Simulation summary

monoclinic ordered Ge0.8Si0.2 (C2/m, #12), (100) facet, film thickness: 11.5 Å, termination: H by HSE06@PBE => calculated min. direct gap 1.748 eV; vs observed: Ge0.8Si0.2 (hexagonal (lonsdaleite, 2H) random alloy, P63/mmc): band gap = 0.57 eV (nanostructure, 4 K, photoluminescence)